Computed values

| formula | symmetry | system | functional | remark | intrinsic resistivity at 300 K [micro-ohm cm] | measured |
|---|---|---|---|---|---|---|
| B2 PdCu | Pm-3m | at 20 GPa | DFT-r2SCAN | - | 3.1 | PdCu (Pm-3m) at ambient pressure: resistivity = 5.48 μΩ cm (polycrystal, 295 K, resistometry) |
| delta1-molybdenum mononitride | - | - | DFT-r2SCAN | - | 22.9 | - |
| nickel monoboride | #63 | at 12 GPa | DFT-PBEsol | - | 8.8 | NiB (Cmcm) at ambient pressure: resistivity = 50 μΩ cm (295 K) |
| IrCu | #187 | - | DFT-PBEsol | - | 20.0 | - |
| B19 WIr | Pmma | - | DFT-PBEsol | - | 10.4 | - |
| Hf2Ge | #140 | +1.5% biaxial strain in the (001) plane | DFT-PBEsol | doubtful | 27.4 | unstrained Hf2Ge (I4/mcm): resistivity = 40 μΩ cm (polycrystal, 293 K, four-probe) |
| NaCl-type lutetium monosulfide | - | - | DFT-r2SCAN | - | 27.4 | - |
| B1 tantalum carbide | - | +0.8% biaxial strain in the (001) plane | DFT-r2SCAN | - | 21.9 | unstrained TaC (fcc, Fm-3m): resistivity = 30 μΩ cm (293 K) |
| CuY | Pm-3m | - | DFT-PBEsol | - | 17.3 | - |
| L11 PtCu | #166 | at 15 GPa | DFT-PBEsol | - | 2.6 | - |
| rock-salt titanium carbide | #225 | -1.6% biaxial strain in the (001) plane | DFT-r2SCAN | - | 10.8 | unstrained TiC (Fm-3m): resistivity = 68.2 μΩ cm |
| La3ScN | #221 | - | DFT-r2SCAN | - | 44.9 | - |
| 3R-calcium disilicide | #166 | at 4 GPa | DFT-r2SCAN | doubtful | 38.8 | CaSi2 (3-layer polytype, R-3m) at ambient pressure: resistivity = 33.2 μΩ cm (polycrystal, 273 K) |
| WC-type molybdenum monocarbide | - | - | DFT-PBEsol | - | 7.7 | MoC (hexagonal): resistivity = 50 μΩ cm |
| Li2AlZn | #216 | 1 + 1 superlattice | DFT-r2SCAN | - | 6.2 | - |
| Nb2CP | #194 | - | DFT-PBEsol | - | 15.5 | - |